Computed values

r²SCAN predicts that Nd3HoZr4O14 (#166) has a volume of 13.7 Å^3/atom.

r²SCAN gives Sc2CH2 (P-3m1) a volume of 10.8 Å^3/atom.

r²SCAN predicts that Au2Ga2TeS3 (#5) has a volume of 23.4 Å^3/atom.

r²SCAN+rVV10 gives Rh2NbIn (#139) a volume of 15.9 Å^3/atom.

PBEsol predicts that SrCu4As2 (R-3m) has a volume of 16.4 Å^3/atom. Measurements on it find a volume of 17.08 Å³/atom (diffraction).

r²SCAN+U gives sodium iron double tungstate (#13) a volume of 11.8 Å^3/atom.

r²SCAN0 predicts that Ca16MnZr15O48 (#2) has a volume of 12.6 Å^3/atom.

r²SCAN predicts that Hf4C2N (C2/m) has a volume of 13.9 Å^3/atom.

r²SCAN gives Al7CrRu8O32 (P-1) a volume of 9.8 Å^3/atom.

r²SCAN gives LaPt5Ge3 (#63) a volume of 18.4 Å^3/atom.

r²SCANh gives Cu24Ta8Se31S (#160) a volume of 22.9 Å^3/atom.

r²SCAN predicts that Ca7Sn16ReO32 (#8) has a volume of 15.2 Å^3/atom.